- orthorhombic ordered W0.5Mo0.5SeTe [Pmm2], point defect I_Te (next to 3 W), 1 in 8: r²SCAN+D3(BJ) calculated widest gap near the Fermi level 0.603 eV, calculated gap between filled and empty levels 0.000 eV
- trigonal KGaPH [P3m1], point defect As_P, 1 in 9: LDA calculated widest gap near the Fermi level 1.565 eV, calculated gap between filled and empty levels 1.565 eV
- theta-Al2O3: B1WC calculated widest gap near the Fermi level 6.289 eV, calculated gap between filled and empty levels 6.289 eV [lab value: band gap = 7.4 eV (θ)]
- BaLa2ZnS5 [I4/mcm], Ca substituting for La, 1 in 8: HSE06 calculated widest gap near the Fermi level 2.435 eV, calculated gap between filled and empty levels 0.000 eV
- orthorhombic CuRhSiS4 [Imma], neutral point defect Si_i, 56-atom cell: HSE06 calculated widest gap near the Fermi level 0.893 eV, calculated gap between filled and empty levels 0.752 eV
- In3GaAs4 [Pmm2], Al substituting for In (site 2 of 2), 1 in 12: HSEsol+SOC calculated widest gap near the Fermi level 0.590 eV, calculated gap between filled and empty levels 0.590 eV [lab value: undoped In3GaAs4 (alloy, F-43m): band gap = 0.57 eV (13 K, photoluminescence)]
- orthorhombic Ca2Bi2O7 [Imma], point defect Ti_Bi (site 2 of 2), 1 in 8: HSE06 calculated widest gap near the Fermi level 1.388 eV, calculated gap between filled and empty levels 0.566 eV, net spin moment of the cell 1 μB, largest spin moment on one atom 0.239 μB
- cristobalite-like GeSe2 [I-42d], Re substituting for Ge, 1 in 10: Hartree-Fock (remark: doubtful) calculated widest gap near the Fermi level 1.120 eV [lab value: undoped GeSe2 (amorphous): optical gap = 2.2 eV (optical absorption)]